## Al3As2Sb in #156, (11-20) surface plane, 8.3 Å film
HSE06@PBE results
conduction band minimum below the vacuum level: 3.98 eV

## tetragonal ZrOS in #129, (1 0 0) surface plane, 9.0 Å film
LDA results
conduction band minimum below the vacuum level: 4.68 eV

## Zn2PBr in #160, two-dimensional structure, 1 layer
revPBE+D3(BJ) results
remark: doubtful
conduction band minimum below the vacuum level: 3.48 eV

## Pb3SSeTe in P3m1, (11-20) surface, 6.4 Å film
HSE06@PBE results
conduction band minimum below the vacuum level: 3.88 eV

## YAuS2 in #156, (11-20) surface plane, 11.0 Å film
RPBE results
conduction band minimum below the vacuum level: 3.20 eV

## La2SSe2 in #187, (11-20) surface plane, 7.0 Å film
PBEsol results
conduction band minimum below the vacuum level: 2.80 eV

## zinc-blende BP, (1 1 0) surface plane, 14.4 Å film
WC results
conduction band minimum below the vacuum level: 4.98 eV

## 2H-MoTe2, two-dimensional structure, 1 layer
LDA results
conduction band minimum below the vacuum level: 3.91 eV
measured: MoTe2 (P63/mmc): electron affinity = 4.14 eV (film, 5.6 nm, UPS valence edge combined with the Tauc gap)

## In4NPAs2 in #160, (11-20) surface plane, 10.2 Å film
r2SCAN results
conduction band minimum below the vacuum level: 4.59 eV

## Al2BN3, two-dimensional structure
PBEsol results
conduction band minimum below the vacuum level: 2.10 eV

## AlGaSb2 in #156, (11-20) surface plane, 6.5 Å film
PBEsol results
conduction band minimum below the vacuum level: 4.61 eV

## Ga2SeS in #31, (1 0 0) surface plane, 3.7 Å film
LDA results
conduction band minimum below the vacuum level: 4.75 eV

## ScAlN2 in C2/m, (010) surface, 4.5 Å film
BLYP results
conduction band minimum below the vacuum level: 2.89 eV

## AlGaS3 in #12, (0 1 0) surface plane, 7.2 Å film
PBEsol results
conduction band minimum below the vacuum level: 4.28 eV

## Bi2Sb2SeSTe4, neutral tellurium vacancy defect (site 4 of 4) in a sheet, 20-atom cell
AM05 results
remark: doubtful
conduction band minimum below the vacuum level: 5.03 eV

## ZrHfO4 in Pmmn, (010) surface, 7.1 Å film
r2SCAN results
conduction band minimum below the vacuum level: 2.09 eV

## beta-Sn3N4 in #176, (0001) surface plane, 8.6 Å film
r2SCAN results
conduction band minimum below the vacuum level: 5.60 eV

## SnPb4Se5 in #139, (1 0 0) surface plane, 4.3 Å film
r2SCAN+rVV10 results
conduction band minimum below the vacuum level: 3.26 eV

## Tl3AsSe2S in #8, (0 1 0) surface plane, 9.6 Å film
HSE06@PBE results
conduction band minimum below the vacuum level: 3.15 eV

## NbNiO4 in #13, (0 0 1) surface plane, 9.9 Å film
r2SCAN results
conduction band minimum below the vacuum level: 6.98 eV

## Rb4HCl3 in P4/mmm, (110) surface, 12.9 Å film
PBE+D3(BJ) results
conduction band minimum below the vacuum level: 0.84 eV

## PtO2 in #186, two-dimensional structure, 4 layers
vdW-DF-cx results
remark: doubtful
conduction band minimum below the vacuum level: 5.64 eV

## Al6Te2SSe3, two-dimensional structure
HSE06+D3(BJ) results
remark: doubtful
conduction band minimum below the vacuum level: 3.50 eV

## Si3H, two-dimensional structure, with F for the outermost H
r2SCAN results
conduction band minimum below the vacuum level: 5.66 eV